HSE06 gives Au$_{2}$ScSb [I4/mmm, #139] a computed band gap of 0.0 eV.

HSE06 predicts that CdZn$_{2}$MgTe$_{4}$ [Pm, #6] has a computed band gap of 2.0 eV.

HSE06 predicts that PbCdGeO$_{4}$ [Pmc2$_{1}$, #26] (same cell size and shape as CdSnGeO$_{4}$) (remark: doubtful: this method may have relaxed the cell to another structure than the given one) has a computed band gap of 0.9 eV.

LDA predicts that Y$_{2}$CN$_{2}$O$_{2}$ [P$\bar{3}$m1, #164] (+3% biaxial strain in (0001), no Poisson relaxation) has a computed band gap of 3.5 eV.

HISS gives AlGa$_{4}$As$_{3}$N$_{2}$ [C2, #5] a computed band gap of 1.8 eV.

GGA-PBEsol predicts that Cu$_{2}$Y$_{2}$Zn$_{2}$As$_{3}$P [Cm, #8] (ε$_{biax}$ = -1% in the (001) plane) has a computed band gap of 0.0 eV.

HSE06 gives Al$_{2}$Ga$_{3}$AsSb$_{4}$ [R3m, #160] (-2.4% strain along the [0001] axis, no transverse cell relaxation) a computed band gap of 0.2 eV.

HSE06 predicts that Ni$_{2}$W [Immm, #71] has a computed band gap of 0.0 eV.

B1WC predicts that silicon dioxide (SiO$_{2}$) [P6$_{3}$22, #182] has a computed band gap of 7.3 eV. Experiment gives SiO2 (amorphous) a band gap of 8.9 eV (approximate).

mBEEF predicts that A15 IrMo$_{3}$ (+2% strain along the [111] axis, no transverse cell relaxation) has a computed band gap of 0.0 eV. When unstrained IrMo3 (Pm-3n) is measured, the band gap is 0 eV (a metal, no gap).

HSE06 predicts that SrSb2SnO6 [R3] (at 4 GPa) has a computed band gap of 3.8 eV.

HSE06 gives Co$_{2}$ZrP$_{2}$ [P$\bar{3}$m1, #164] (at a pressure of 1.5 GPa) a computed band gap of 0.0 eV.

MS0 predicts that RhPbCl$_{6}$ [R$\bar{3}$m, #166] has a computed band gap of 0.0 eV.

r2SCAN+rVV10 predicts that Mn2Ge [P63/mmc] (-1% biaxial strain in the (0001) plane) has a computed band gap of 0.0 eV.

HSE06 predicts that Cd3Al3Bi3SeS2 [Cm] has a computed band gap of 0.2 eV.

HSE06 gives KClF$_{2}$ [R$\bar{3}$m, #166] (remark: doubtful: the cell's symmetry or starting geometry may have kept it from a lower structure) a computed band gap of 5.3 eV.

HSE06 predicts that cubic hafnium(IV) nitride [I$\bar{4}$3d, #220] (+3% uniaxial strain parallel to [110]) has a computed band gap of 1.9 eV. In the lab, unstrained Hf3N4 (I-43d) shows a band gap of 2.05 eV (soft X-ray absorption and emission spectroscopy).

HSE03 gives ZrTi$_{2}$Sr$_{3}$O$_{9}$ [P$\bar{3}$m1, #164] (ε$_{biax}$ = -2.4% in the (0001) plane) a computed band gap of 3.4 eV.

DSH gives TeCl$_{3}$ [Cm, #8] a computed band gap of 4.8 eV.

r2SCAN+rVV10 predicts that β-silicon nitride (at a pressure of 9 GPa) has a computed band gap of 5.1 eV. Measurements on Si3N4 (amorphous) at ambient pressure find a band gap of 5.0 eV (stoichiometric).

GGA-PBEsol predicts that CsK2I3 [P-3m1] has a computed band gap of 3.8 eV.

OFR2 gives InScLu$_{2}$O [P4/mmm, #123] a computed band gap of 0.0 eV.

WC gives SnGa$_{4}$ [C2/m, #12] a computed band gap of 0.0 eV.

r2SCAN+D4 gives Ca$_{2}$BaSeO$_{6}$ [R$\bar{3}$, #148] (+2% biaxial strain in (0001), no Poisson relaxation) a computed band gap of 3.0 eV.